{"formula": "HfZr4Se10", "sg": "R-3m", "xc": "MACE-MPA-0 (machine-learned potential)", "elastic stiffness coefficient c11 [GPa]": 70.80, "elastic stiffness coefficient c12 [GPa]": 82.25, "elastic stiffness coefficient c13 [GPa]": 77.20, "elastic stiffness coefficient c33 [GPa]": 123.2, "elastic stiffness coefficient c44 [GPa]": 33.19}
{"formula": "CuCl", "sg": "Fm-3m", "xc": "MACE-MPA-0 (machine-learned potential)", "elastic stiffness coefficient c11 [GPa]": 49.08, "elastic stiffness coefficient c12 [GPa]": 56.48, "elastic stiffness coefficient c44 [GPa]": 11.45}
{"formula": "CsScCl4", "sg": "R-3m", "xc": "SevenNet-l3i5 (machine-learned potential)", "elastic stiffness coefficient c11 [GPa]": 29.74, "elastic stiffness coefficient c12 [GPa]": 33.08, "elastic stiffness coefficient c13 [GPa]": 13.34, "elastic stiffness coefficient c33 [GPa]": 28.47, "elastic stiffness coefficient c44 [GPa]": 13.01}
{"formula": "RhPtAl2", "sg": "P4/mmm", "xc": "SevenNet-l3i5 (machine-learned potential)", "elastic stiffness coefficient c11 [GPa]": 168.0, "elastic stiffness coefficient c12 [GPa]": 206.7, "elastic stiffness coefficient c13 [GPa]": 177.0, "elastic stiffness coefficient c33 [GPa]": 214.2, "elastic stiffness coefficient c44 [GPa]": 54.09}
{"formula": "trigonal Mg3Sb2", "case": "at the lattice parameters of Mg3Bi2", "xc": "LAK", "elastic stiffness coefficient c11 [GPa]": 58.68, "elastic stiffness coefficient c12 [GPa]": 24.79, "elastic stiffness coefficient c13 [GPa]": 8.05, "elastic stiffness coefficient c33 [GPa]": 63.03, "elastic stiffness coefficient c44 [GPa]": -0.88}
{"formula": "TiVO4", "sg": "R-3m", "xc": "CHGNet 0.3.0 (machine-learned potential)", "elastic stiffness coefficient c11 [GPa]": 301.9, "elastic stiffness coefficient c12 [GPa]": 178.7, "elastic stiffness coefficient c13 [GPa]": 234.3, "elastic stiffness coefficient c33 [GPa]": 279.5, "elastic stiffness coefficient c44 [GPa]": 107.9}
{"formula": "delafossite CuAlO2", "sg": "R-3m", "xc": "GGA-PBE", "remark": "doubtful: the cell is unstable against strain in DFT", "elastic stiffness coefficient c11 [GPa]": 325.0, "elastic stiffness coefficient c12 [GPa]": 99.89, "elastic stiffness coefficient c13 [GPa]": 75.43, "elastic stiffness coefficient c33 [GPa]": 251.4, "elastic stiffness coefficient c44 [GPa]": -68.61}
{"formula": "Pt", "sg": "Fm-3m", "xc": "GFN1-xTB (tight binding)", "elastic stiffness coefficient c11 [GPa]": 198.5, "elastic stiffness coefficient c12 [GPa]": 189.8, "elastic stiffness coefficient c44 [GPa]": -20.74, "experiment": "C11 346.7 GPa (fcc, 298 K), C12 250.7 GPa (fcc, 298 K), C44 73.4 GPa (single crystal, 300 K, inelastic X-ray scattering)"}